Mo<sub>3</sub>Se<sub>5</sub>Te (space group Cm, No. 8), 2D slab, 1 layer thick
functional: rev-vdW-DF2
cleavage energy: 0.35 J/m²

Sn2Se3S, sheet
functional: LDA
mean distance to the nearest neighbour: 2.635 Å
height between the outermost atoms: 3.187 Å
lattice constant a: 7.462 Å
mean distance from S to its 3 nearest neighbours: 2.581 Å
mean distance from Se to its 3 nearest neighbours: 2.679 Å

SnSi<sub>5</sub>C<sub>6</sub> (space group P3m1, No. 156), N incorporated on the C sublattice (site 1 of 6), doped with 5.56% nitrogen
functional: PBE
lattice constant a: 3.170 Å
lattice constant c: 15.66 Å
mean distance from the doped site to its 4 nearest neighbours: 1.951 Å
change in volume per atom: -0.570 %

Sb<sub>4</sub>SeS<sub>3</sub>Te<sub>2</sub> (space group Pm, No. 6)
functional: LDA
remark: doubtful: it includes the strain energy of another functional's geometry
formation energy: -0.20 eV per atom

Ga<sub>5</sub>P<sub>4</sub>As (space group Imm2, No. 44), (100)-oriented surface, film 7.9 angstroms in thickness
functional: LDA
remark: doubtful: it includes the strain energy of another functional's geometry
surface energy: 0.94 J/m²

KRbAl<sub>2</sub>Ge<sub>2</sub>O<sub>8</sub> (space group P3, No. 143)
functional: PBE
mean electron effective mass: 0.45 electron masses

Zn<sub>2</sub>SSe (space group R3m, No. 160), Al incorporated on the Zn sublattice (next to 3 S and 1 Se), substituted fraction x = 1/14
functional: rev-vdW-DF2
calculated widest gap near the Fermi level: 1.308 eV
calculated gap between filled and empty levels: 0.000 eV

HgS (space group P63mc), (10-10) surface, 7.2 Å film
functional: PET-OMAD-S (machine-learned potential)
surface energy: 0.28 J/m²

TaNbO<sub>5</sub> (space group P2<sub>1</sub>/m, No. 11)
functional: PBE
volume: 14.2 Å³ per atom

rocksalt zirconium nitride, (001)-oriented surface, film 6.8 angstroms in thickness
functional: rev-vdW-DF2
surface energy: 1.75 J/m²

Al<sub>2</sub>AsP (space group P3m1, No. 156), (11-20)-oriented surface, film 11.9 angstroms in thickness
functional: LDA
ionization potential: 5.59 eV

AlGaN<sub>2</sub> (space group P3m1, No. 156), (11-20)-oriented surface, film 6.3 angstroms in thickness
functional: PBE
electron affinity: 3.53 eV

purple plague (Al2Au) (space group Fm-3m), (111) surface, 13.9 Å film
functional: MACE-MPA-0 (machine-learned potential)
surface energy: 0.90 J/m²

rock-salt KCl (space group Fm-3m), (110) surface, 11.3 Å film
functional: PBE
calculated band gap: 4.30 eV
lab value: bulk KCl (Fm-3m): band gap 8.7 eV (single crystal, direct)

Bi2Sb2Se3Te3 (space group Pm), sheet, 1 layer
functional: r2SCAN+rVV10
remark: doubtful
electron affinity: 4.73 eV

cubic gallium nitride, Se incorporated on the N sublattice, substituted fraction x = 1/16
functional: r2SCAN
lattice constant a: 4.581 Å
mean distance from the doped site to its 4 nearest neighbours: 2.367 Å
change in volume per atom: 5.620 %

Hf<sub>4</sub>CN<sub>2</sub> (space group I-4m2, No. 119)
functional: PET-OMAD-S (machine-learned potential)
formation energy: -1.45 eV per atom

PbSnS<sub>2</sub> (space group R-3m, No. 166), (10-10)-oriented surface, film 8.3 angstroms in thickness
functional: PBEsol
ionization potential: 4.57 eV

ferroelectric lithium tantalate
functional: r2SCAN
lattice constant a: 5.137 Å
lattice constant c: 13.82 Å
density: 7.441 g/cm³
mean distance to the nearest neighbour: 1.941 Å
mean distance from Ta to its 6 nearest neighbours: 1.994 Å
lab value: a = 5.148, c = 13.767 Å (single crystal, single-crystal XRD), density 7.454 g/cm³ (R3c)

GeSi<sub>2</sub> (space group C2/m, No. 12)
functional: PBE
calculated smallest direct gap: 0.556 eV

AgLiS (space group Cmcm, No. 63), (100)-oriented surface, film 4.5 angstroms in thickness
functional: HSE06@PBE
ionization potential: 6.28 eV

Ni<sub>2</sub>GeSi (space group P2<sub>1</sub>/m, No. 11), (010)-oriented surface, film 6.8 angstroms in thickness
functional: PBEsol
density of states within about 0.2 eV of the Fermi level: 0.449 states/eV per atom

Hf<sub>2</sub>ZrS<sub>5</sub>Se (space group Cm, No. 8), 2D slab, 1 layer thick
functional: PBE
electron affinity: 5.30 eV

MgSiN<sub>2</sub> (magnesium silicon nitride) (space group P3m1, No. 156), (11-20)-oriented surface, film 6.2 angstroms in thickness
functional: PBE
ionization potential: 4.96 eV

WGeSi (space group P4/nmm), (100) surface, 9.8 Å film
functional: PBE
work function: 4.75 eV

Ge<sub>2</sub>SiN<sub>4</sub> (space group I-42d, No. 122), neutral Si vacancy, 28-atom simulation cell
functional: r2SCAN
remark: doubtful
largest spin moment on one atom: 0.562 μB

HfTa2C3 (space group I4/mmm), Mn substituting for Hf, 1 in 5
functional: r2SCAN
density of states within about 0.4 eV of the Fermi level: 0.293 states/eV per atom

CuSn4 (space group Ccce)
functional: MACE-MPA-0 (machine-learned potential)
volume: 24.6 Å³ per atom

CoNi (space group R-3m, No. 166), (11-20)-oriented surface, film 6.1 angstroms in thickness
functional: r2SCAN+rVV10
remark: doubtful
spin polarisation near the Fermi level: -74.62 %

CuPt-ordered InGaAs2 (space group R3m), Cd substituting for In, 1 in 7
functional: PBE
substitution energy: 0.77 eV

GeSi<sub>3</sub>C<sub>3</sub>Sn (space group P3m1, No. 156), N incorporated on the C sublattice (next to 4 Si), doped with 16.7% nitrogen
functional: SCAN
density of states within about 0.4 eV of the Fermi level: 0.148 states/eV per atom

NbP<sub>2</sub> (niobium diphosphide) (space group C2/m, No. 12), (100)-oriented surface, film 7.7 angstroms in thickness
functional: r2SCAN
work function: 3.79 eV